27R-carborundum (space group #160), -1.6% uniaxial strain along [1-100] | DFT (PBEsol) | calculated E_g^dir 3.034 eV; vs experiment: unstrained SiC (cubic, F-43m): smallest direct gap = 6.0 eV (300 K)
TaW2MoS8 (space group P-6m2) | GFN1-xTB (tight binding) | density of states within about 0.4 eV of the Fermi energy 0.242 states/eV per atom
cubic Cs2TlBiI6 (space group #225) | DFT (PBE) | calculated E_g^dir 1.404 eV
tetragonal Zn2Cd3Sn3O8 (space group #99) | rev-vdW-DF2 | lattice parameter a 4.022 Å | unit-cell edge length c 16.23 Å | calculated density 6.022 g cm⁻³ | average distance from each atom to its closest neighbor 2.164 Å
monoclinic V3Mn3Sn2 (space group #6) | DFT-LDA (remark: doubtful) | average volume per atom 13.7 Å3/atom
trigonal GaAlN2 (space group #156) | GW (G₀W₀@LDA) | calculated E_g^dir 4.373 eV
AgCu2Br3 (space group I-4m2) | GFN1-xTB (tight binding) | directionally averaged hole effective mass (harmonic mean) 2.583 m₀ | Voigt–Reuss–Hill shear modulus 8.59 GPa | modulus of elasticity (Hill average) 24.27 GPa | elastic stiffness c11 59.49 GPa | elastic stiffness c12 34.19 GPa
orthorhombic Hf2Mo2CN (space group #65) | RPBE | density of states within about 0.2 eV of the Fermi energy 0.602 states/eV per atom
rhombohedral In4PAs3 (space group #160) | HSE06 hybrid DFT | calculated bandgap 0.58 eV
MnPtGa (space group P63/mmc), -1.6% biaxial strain in the (0001) plane | DFT (PBE) | total magnetic moment per atom 1.08 μB per atom; vs experiment: unstrained MnPtGa (Ni2In type, P63/mmc): saturation moment per atom = 0.8767 μB (powder, 4 K, VSM magnetometry)
rhombohedral In2Ga3P5 (space group #160), -1.5% biaxial strain in the (0001) plane | DFT (PBEsol) | m_e* 0.09 m₀
monoclinic indium(II) telluride (InTe) (space group #12) | HSE06 hybrid DFT (remark: doubtful: the step to a band edge, which was taken from another method's bands, may not hold here) | calculated E_g^dir 0.697 eV; vs experiment: InTe (tetragonal TlSe-type, I4/mcm): band gap = 0.4 eV (77 K, scanning tunnelling spectroscopy)